Compound & Symmetry & Case & Functional & Remark & Result & measured \\
\hline
NbTaC2 & R-3m & on the lattice of HfTaC2 & DFT (r2SCAN) & - & DOS within ~0.2 eV of E_F 0.365 states/eV per atom & - \\
silicon carbide & R-3m, no. 166 & - & HSE03 & - & calculated band gap 0.91 eV & SiC (4H, P63mc): band gap 3.28 eV \\
Sr2RuFeO6 & P4/mmm & +1.5% uniaxial strain along [110] & DFT (PBEsol) & - & lattice parameter a 5.543 Å; lattice constant c 3.783 Å; theoretical density 6.118 g/cc; average distance from each atom to its closest neighbor 2.078 Å; shortest Sr nearest-neighbour distance 2.710 Å; distance from strontium to the furthest atom in its first coordination sphere 2.771 Å & - \\
NiCoIn & P63/mmc, no. 194 & under 4 GPa & MACE-MPA-0 (machine-learned potential) & - & volume per atom 13.7 Å^3/atom & - \\
Ge3Sc2Se3Te3 & C2/m, no. 12 & - & SevenNet-0 (machine-learned potential) & - & softest optical mode frequency at q = 0 (negative if unstable) -105.1 cm-1 & - \\
SnSiGe2 & R3m & - & DFT (PBEsol) & - & ΔH_f 0.08 eV atom⁻¹ & - \\
ilmenite cadmium titanium oxide & - & (0001) biaxial strain, ε = -2% & hybrid DFT (HSE06) & - & calculated band gap 4.62 eV & CdTiO3 (R-3): band gap 4.0 eV (film, 151.04 nm, UV-Vis transmission) \\
aluminum arsenide & P63mc, no. 186 & keeping the AlP lattice & DFT (PBE) & without LO-TO splitting & highest optical phonon frequency at Γ 401 cm-1 & unstrained AlAs (zinc blende, F-43m): highest zone-centre phonon 363 cm⁻¹ (Raman) \\
ordered Ge0.5Si0.5O2 & Cmmm, no. 65 & [010]–[100] shear strain: +3% & DFT (PBE) & - & softest optical mode frequency at q = 0 (negative if unstable) 190.5 cm-1; average electronic part of the relative permittivity 3.947 & - \\
L10 FePt & P4/mmm & - & SevenNet-0 (machine-learned potential) & - & volume per atom 14.1 Å^3/atom & volume 13.80 Å³/atom (diffraction) \\
sodium scandium tetrafluoride & P-6, no. 174 & (11-20)-plane biaxial strain: +2%, cell clamped out of plane & DFT (LDA) & doubtful & directionally averaged hole effective mass (harmonic mean) 6.096 m_e & - \\
TiSiC2 & P3m1, no. 156 & - & r2SCAN+rVV10 & doubtful & electron effective mass m* 0.30 m_e & - \\
FeGa2Te4 & P-42m, no. 111 & (001) biaxial strain, ε = +1% & DFT (LDA) & - & DOS within ~0.4 eV of E_F 0.471 states/eV per atom; largest on-site spin moment 2.939 μ_B & - \\
TaCrN2 & P3m1, no. 156 & antiferromagnetic order between adjacent (10-10) planes & DFT (PBEsol) & - & volume per atom 11.2 Å^3/atom & - \\
L10 VIr & - & (001) biaxial strain, ε = +0.75% & PET-OMat-S (machine-learned potential) & - & softest optical mode frequency at q = 0 (negative if unstable) 157.6 cm-1 & - \\
LuNi5 & P6/mmm, no. 191 & - & revPBE & - & DOS within ~0.2 eV of E_F 1.015 states/eV per atom; spin polarization ratio near the Fermi energy -19.59 %; largest on-site spin moment 0.337 μ_B & - \\
defect chalcopyrite cadmium indium telluride & - & - & MACE-MPA-0 (machine-learned potential) & - & volume per atom 37.1 Å^3/atom & volume 34.10 Å³/atom (diffraction) \\
CoZnO2 & P3m1 & - & DFT (PBE) & not the ground state & mean carrier speed at the Fermi energy 0.996 10⁵ m/s; largest on-site spin moment 2.384 μ_B & - \\
CaCu2O2 & I41/amd & - & DFT (LDA) & - & volume per atom 12.2 Å^3/atom & - \\
macedonite (PTO) & - & - & GW (G0W0 from PBEsol) & - & calculated lowest direct bandgap 3.976 eV & - \\
MoSSe & P-6m2, no. 187 & under uniaxial strain of -1.5% in the [11-20] direction, other dimensions fixed & PBE+D3(BJ) & doubtful & electron effective mass m* 0.53 m_e & - \\
ordered W0.75Mo0.25 & P2/m, no. 10 & [001]–[010] shear strain: +4.5% & DFT (PBEsol) & - & calculated band gap 0.00 eV & - \\
Nb4CrCN4 & R3m & - & hybrid DFT (HSE06) & - & magnetic moment per atom 0.20 Bohr magnetons per atom & - \\
GeSi2N4 & P21/m, no. 11 & (100) biaxial strain, ε = -0.5% & GFN1-xTB (tight binding) & - & calculated lowest direct bandgap 3.928 eV & - \\
ordered In0.5Ga0.5Se & - & isolated sheet, ε_biax = +4.8% in plane & WC & without LO-TO splitting & highest optical phonon frequency at Γ 251 cm-1 & - \\
Zr2InS3 & P-3m1 & - & DFT (PBE) & - & ΔH_f -1.27 eV atom⁻¹ & - \\
AlBP2 & P3m1, no. 156 & - & rev-vdW-DF2 & - & DOS within ~0.2 eV of E_F 0.290 states/eV per atom & - \\
Zn2Sc2S5 & P-3m1, no. 164 & - & PET-OMat-S+D3(BJ) (machine-learned potential) & - & Voigt–Reuss–Hill shear modulus 30.72 GPa; Hill-averaged Young's modulus 77.66 GPa; elastic stiffness coefficient c11 124.0 GPa; elastic stiffness coefficient c12 40.17 GPa; elastic stiffness coefficient c13 23.65 GPa; elastic stiffness coefficient c33 84.10 GPa & - \\
wurtzite GaP & P63mc & - & DFT (PBEsol) & without LO-TO splitting & highest optical phonon frequency at Γ 366 cm-1 & GaP (zinc blende, F-43m): highest zone-centre phonon 367 cm⁻¹ (Raman spectroscopy) \\
CrWCN & P3m1 & - & DFT (PBE) & doubtful: it includes the strain energy of another functional's geometry & ΔH_f -0.25 eV atom⁻¹ & - \\
CdHgZnSe3 & Cm, no. 8 & - & PET-OMAD-S (machine-learned potential) & - & volume per atom 26.2 Å^3/atom & - \\
CSn2SiO8 & P3m1, no. 156 & - & PW91 & - & directionally averaged hole effective mass (harmonic mean) 2.700 m_e & - \\